DFT results

TiW2N3 in P6_3mc, #186 by DFT-PBEsol => formation energy -0.6 eV per atom
Sr2CuO2F2 in I4/mmm, #139 by DFT-PBEsol => formation energy -2.7 eV per atom
YLuV2O8 in I-4m2, #119 by DFT-HSE06 => formation energy -3.1 eV per atom
AgNiIn3 in P3m1, #156 by DFT-r2SCAN => formation energy -0.1 eV per atom
B3N2P in I-4m2, #119 by DFT-PBEsol => formation energy -0.6 eV per atom
Zr7TiC2N2 in Imm2, #44 by PET-MAD-S 1.6 (machine-learned potential) => formation energy -1.1 eV per atom
TiIrAs in P-62m, #189 by MS-PBEl => formation energy -0.7 eV per atom
MgCd2Se3 in Cmc2_1, #36 by DFT-PBEsol => formation energy -0.8 eV per atom
CB4Cl6O in R3m, #160 by r2SCAN+D3(BJ) => formation energy -0.8 eV per atom
Mg4Au4Cd3Ga in P-43m by r2SCAN+rVV10 (remark: doubtful: it includes the strain energy of another functional's geometry) => formation energy -0.3 eV per atom
PbH4O2BrCl in Cm, #8 by DFT-HSE06 => formation energy -1.1 eV per atom
CdZn4Se5 in I-4m2, #119 by optB88-vdW (remark: doubtful: it includes the strain energy of another functional's geometry) => formation energy -0.7 eV per atom
Li2BaO2 in P-3m1, #164 by BEEF-vdW => formation energy -2.1 eV per atom
Ba4BiTeSBr in I-4m2 by MS1 => formation energy -1.8 eV per atom
rock-salt LaN by DFT-HSE06 (remark: doubtful: it includes the strain energy of another functional's geometry) => formation energy -1.4 eV per atom; vs measured: formation enthalpy = -303.3 kJ/mol (298 K, Barin thermochemical tables)
Ca6MgCd3Ga2 in I4mm, #107 by LAK (remark: doubtful: it includes the strain energy of another functional's geometry) => formation energy -0.3 eV per atom